First-principles data

According to PBE+D3, the (11-20) surface of Cd5SSe2Te2 (R3m) (8.9 Å thick film) has an ionization energy of 5.37 eV.

According to DFT-PBE, NaLi2Rh3O6 (C2/m) has a static k value of 34.6.

According to PBE0@PBE, WMoS4 (Pmmn) has a theoretical bandgap energy of 2.10 eV. As measured, WMoS4 (alloy, P63/mmc) has a band gap of 1.4 eV (photoluminescence at ambient conditions).

At the DFT-r2SCAN level, MgZn4S3O2 (Imm2) shows a cell volume per atom of 16.3 Å^3/atom.

At the r²SCAN+rVV10 level, the (100) surface of ThOSe (thorium oxyselenide) (P4/nmm) (10.0 Å thick film) (remark: doubtful: it includes the strain energy of another functional's geometry) shows an E_surf of 1.35 J/m².

At the vdW-DF level, the (001) surface of rutile vanadium dioxide (P42/mnm) (5.6 Å thick film) shows a work function Φ of 4.94 eV. When VO2 (P21/c) is measured, the work function is 4.81 eV.

According to MACE-MPA-0+D3(BJ) (machine-learned potential), Mg4ZnO5 (C2/m) has a cell volume per atom of 9.4 Å^3/atom.

According to PET-MAD-S 1.6 (machine-learned potential), TiMoN2 (P-3m1) has a ΔHf of -1.15 eV/atom.

According to DFT-PBE, eta-AuSn4 (Ccce) has a ΔHf of -0.07 eV/atom. Experimentally, AuSn4 (η, PtSn4 type, Aea2) has a formation enthalpy of -39.5 kJ/mol, or -0.0819 eV/atom.

At the DFT-HSE06 level, MgBi2TiO6 (R3) shows a theoretical largest energy gap near the Fermi level of 3.869 eV and a theoretical highest occupied to lowest unoccupied eigenvalue gap of 3.869 eV.

At the DFT-PBEsol level, the (110) surface of TiSnS4 (Imma) (5.0 Å thick film) shows an ionization energy of 6.01 eV.

At the MACE-MPA-0 (machine-learned potential) level, HfTiN (Cmmm) (remark: without LO-TO splitting) shows a highest phonon wavenumber at q = 0 (without LO–TO splitting) of 568 cm^-1.

According to PBE+D3, the (110) surface of thortveitite-type cadmium pyroarsenate (16.4 Å thick film) has an EA of 5.40 eV.

At the DFT-r2SCAN level, the (11-20) surface of Ge3C (P-6m2) (5.5 Å thick film) (remark: doubtful) shows a near-Fermi-level density of states (DOS, window half-width ≈ 0.2 eV) of 0.197 states/eV per atom.

According to DFT (LDA), a neutral Cl-site vacancy (VCl) (site 4 of 4) in HfTiCl8 (P2) (30-atom supercell) has a total magnetization of the cell of 1 μ_B and a maximum site-projected spin moment of 0.610 μ_B.

According to r²SCAN+rVV10, the (001) surface of YbSi (Cmcm) (9.6 Å thick film) (remark: 4f levels left out) has a theoretical bandgap energy of 0.00 eV.

At the DFT-PBEsol level, MgHgSeTe (R3m) shows a cell volume per atom of 30.8 Å^3/atom.

At the SCAN level, neutral Si on the Ni site (SiNi) in CoNi3Si8 (Pm-3m) (24-atom supercell) shows a near-Fermi-level density of states (DOS, window half-width ≈ 0.4 eV) of 0.261 states/eV per atom.

At the HSE06@PBE level, the (001) surface of Ca3In2As4 (Pnnm) (8.7 Å thick film) shows a theoretical Eg^dir of 0.920 eV.

At the DFT-HSE06 level, Mo2Se3Te (P3m1) shows a theoretical largest energy gap near the Fermi level of 1.161 eV and a theoretical highest occupied to lowest unoccupied eigenvalue gap of 1.161 eV. In experiments on Mo2Se3Te (alloy, P63/mmc), the optical gap is 1.42 eV (1 layer, photoluminescence peak).

According to PET-OMat-S (machine-learned potential), a Cd substitutional on Sb (CdSb) in Ti4Sb3 (I-43d) (1 of 12 replaced) has a substitution energy of 1.39 eV.

According to DFT-r2SCAN, a neutral Mg-site vacancy (VMg) (site 3 of 4) in Mg4CdSe5 (Cm) (30-atom supercell) has a mean outward relaxation of the nearest neighbours around the defect of 0.031 Å and a largest displacement of a host atom of 0.045 Å.

At the DFT-r2SCAN level, the (010) surface of TiRuO4 (Cmmm) (6.6 Å thick film) shows a work function Φ of 5.74 eV.

According to DFT-r2SCAN, a Te substitutional on I (TeI) in gamma-copper(I) iodide (F-43m) (1 of 16 replaced) has a lattice constant a of 6.016 Å, an average distance from the impurity site to the 4 nearest atoms of 2.485 Å and a relative change in mean atomic volume of -0.114 %.

At the DFT-PBE level, ST12 germanium shows a theoretical Eg^dir of 0.284 eV.

At the DFT-HSE06 level, the (001) surface of ReSTe (F-43m) (10.2 Å thick film) shows a theoretical bandgap energy of 0.00 eV.

According to DFT-r2SCAN, Ba2SrHf2TiO9 (Cmmm) has a volumetric mass density of 7.386 g/cm^3, a mean NN distance of 2.173 Å, a lattice constant a of 5.772 Å, a b-axis lattice constant of 17.30 Å, a c-axis length of 4.102 Å and an average bond length from Ti to its 6 closest atoms of 1.995 Å.

According to DFT (LDA), TiNiSi4 (R-3m) has a near-Fermi-level density of states (DOS, window half-width ≈ 0.2 eV) of 0.325 states/eV per atom.

According to DFT-PBEsol, the (010) surface of Li2TaNbO6 (Amm2) (9.8 Å thick film) has an EA of 4.50 eV.

According to DFT-PBE, a Sb substitutional on Te (SbTe) (next to 3 Cd and 1 Hg) in CdHgTe2 (R3m) (1 of 14 replaced) (remark: doubtful) has a total magnetization of the cell of 0.186 μ_B and a maximum site-projected spin moment of 0.021 μ_B.

According to DFT-PBE, AlBAsSb (R3m) has a theoretical largest energy gap near the Fermi level of 0.771 eV and a theoretical highest occupied to lowest unoccupied eigenvalue gap of 0.771 eV.

According to PBE+D3(BJ), SbI3Cl2F6 (P-1) (remark: doubtful) has a directional harmonic mean hole mass ⟨1/mh*⟩⁻¹ of 4.366 m₀.